DFT (PBE) run on YCo3As3 (space group Ama2) finished: max. atomic spin moment ms = 0.000 μB
DFT (PBE) run on GeSn (space group #186) finished: length of lattice vector a = 4.382 Å, lattice parameter c = 7.207 Å, density = 5.303 g/cm3, mean nearest-neighbour distance = 2.686 Å
rev-vdW-DF2 run on Sn2SbVO6 (space group Amm2) (remark: doubtful) finished: effective mass of electrons = 0.41 mₑ
r2SCAN meta-GGA run on FH2La (space group #191), -3% uniaxial strain along [11-20], other dimensions held finished: calculated minimum direct band gap = 2.880 eV
r2SCAN meta-GGA run on InGaO3 (space group C2/m), at 16 GPa finished: length of lattice vector a = 10.78 Å, unit-cell parameter b = 3.048 Å, lattice parameter c = 6.526 Å, density = 7.332 g/cm3, mean nearest-neighbour distance = 1.930 Å, shortest bond length from O to its first coordination sphere = 1.803 Å
DFT (PBEsol) run on HgMgO2 (space group #160) finished: formation energy from the elements = -1.42 eV/atom
r2SCAN meta-GGA run on GeHfTe4 (space group #36) finished: calculated bandgap energy = 0.61 eV; vs experimental value: band gap 0.6 eV (UV-vis-NIR absorption)
DFT (PBEsol) run on CN3Ti8 (space group #21) finished: longest C–neighbour distance in the first coordination sphere = 2.078 Å